Calculated properties

With DFT-PBEsol, we obtain for a Hf_Ti center in TiMn2 Laves phase (Hf doping level: 25%) a lattice constant a of 4.713 Å, a lattice constant c of 7.795 Å, a mean distance from the doped site to its 16 nearest neighbours of 2.818 Å and a change in volume per atom of 2.719 %.
Calculations on an Al_Sn center in hexagonal ThCoSn (P-62m) (1 out of 9) with DFT-r2SCAN yield a lattice constant a of 7.335 Å, a lattice constant c of 4.028 Å, a mean distance from the doped site to its 12 nearest neighbours of 3.017 Å and a change in volume per atom of -1.059 %.
As measured, ScTe (P63/mmc) has a = 4.097, c = 13.602 Å (293 K, diffraction). Calculations on hexagonal ScTe (scandium monotelluride) (P6_3/mmc) with DFT-r2SCAN yield a lattice constant a of 4.136 Å and a lattice constant c of 13.77 Å.
Calculations on trigonal Pd2AuSn2 (P3m1) with DFT-PBEsol yield a lattice constant a of 4.444 Å and a lattice constant c of 5.600 Å.
With r2SCAN+rVV10, we obtain for monoclinic ordered MoTe1.5S0.5 (Cm) a lattice constant a of 28.58 Å, a lattice constant b of 3.444 Å, a lattice constant c of 5.953 Å, a density of 7.014 g/cm³, a mean distance to the nearest neighbour of 2.563 Å and a β of the conventional cell of 101.3 °.
Calculations on W2GeSi3 (Amm2) with DFT-PBEsol yield a lattice constant a of 4.569 Å, a lattice constant b of 4.569 Å, a lattice constant c of 7.910 Å, a density of 10.55 g/cm³, a mean distance to the nearest neighbour of 2.609 Å and a shortest distance between two atoms of 2.588 Å.
Experimentally, TiB (Pnma) has a = 6.14, b = 3.06, c = 4.57 Å (polycrystal, Debye-Scherrer X-ray powder diffraction, on the paper's own axes) and a density of 4.52 g/cm³. With DFT-PBE, we obtain for TiB (Pnma) a lattice constant a of 6.114 Å, a lattice constant b of 3.053 Å, a lattice constant c of 4.567 Å, a density of 4.572 g/cm³, a mean distance to the nearest neighbour of 2.082 Å and a shortest distance between two atoms of 1.811 Å.
Calculations on Mn substituting for Nb in NbCoCu (Imma) (25% Mn) with DFT-PBEsol yield a lattice constant a of 4.639 Å, a lattice constant b of 4.784 Å, a lattice constant c of 6.732 Å, a mean distance from the doped site to its 16 nearest neighbours of 2.787 Å and a change in volume per atom of -2.384 %.
With DFT-r2SCAN, we obtain for a Sb_Ge center in trigonal GeSi3C3Sn (P3m1) (1 out of 4) a lattice constant a of 3.336 Å, a lattice constant c of 11.72 Å, a mean distance from the doped site to its 4 nearest neighbours of 2.660 Å and a change in volume per atom of 0.215 %.
With DFT-r2SCAN, we obtain for trigonal ordered In0.5Al0.5Sb (P3m1) a lattice constant a of 4.487 Å and a lattice constant c of 7.401 Å.
Calculations on a C_N center (site 4 of 4) in rhombohedral AlBN2 (R3m) (1 out of 16) with DFT-PBE yield a lattice constant a of 2.873 Å, a lattice constant c of 28.06 Å, a mean distance from the doped site to its 4 nearest neighbours of 1.796 Å and a change in volume per atom of 0.716 %.
With DFT-PBEsol, we obtain for a N_O center (3-fold site) in orthorhombic Cs2PbO3 (Cmcm) (N doping level: 16.7%) a lattice constant a of 11.25 Å, a lattice constant b of 7.881 Å, a lattice constant c of 6.074 Å, a mean distance from the doped site to its nearest neighbour of 2.126 Å and a change in volume per atom of 1.393 %.